Task: estimate the DFT-PBEsol result for the (11-20) surface of NiAs-type SnCu (P63/mmc) (8.2 Å film).
Answer: mean distance to the nearest neighbour 2.581 Å, distance between the film's outermost nuclei 6.198 Å and shortest distance between two atoms 2.494 Å

Task: estimate the DFT-PBEsol result for neutral sulfur on the selenium site (S_Se) in ordered PbS0.5Se0.5 (P3m1, #156) (36-atom supercell).
Answer: mean outward shift of the defect site's first shell of neighbours -0.068 Å and largest shift of a host atom 0.079 Å

Experimentally, LaH2 (Fm-3m) has a volume of 15.09 Å³/atom (diffraction).
Task: estimate the WC result for fluorite-type lanthanum dihydride (Fm-3m, #225).
Answer: volume 14.6 Å³ per atom

Task: estimate the DFT-PBE result for Ge substituting for Si in Ta2Si (Ibam) (under -1% of biaxial strain in the (100) plane, 1 in 8) (remark: doubtful: it includes the strain energy of another functional's geometry).
Answer: substitution energy 1.07 eV

Task: estimate the HSEsol result for O5TiW (Pmn21, #31).
Answer: theoretical band gap 2.40 eV

Task: estimate the r2SCAN+D3(BJ) result for a two-dimensional (2D) nanosheet of S6Sn2Zr (C2/m, #12) (2L).
Answer: theoretical band gap 1.26 eV

As measured, Bi (rhombohedral, R-3m) has a work function of 4.4 eV (photoelectric).
Task: estimate the DFT-PBEsol result for a (11-20)-oriented surface of bismuth-I (9.1 Å thick film).
Answer: work function 4.04 eV

Task: estimate the PBE+D3(BJ) result for a two-dimensional (2D) nanosheet of AlOF (aluminum oxyfluoride) (Pmmn, #59) (thickness 1 layer).
Answer: electron affinity 2.19 eV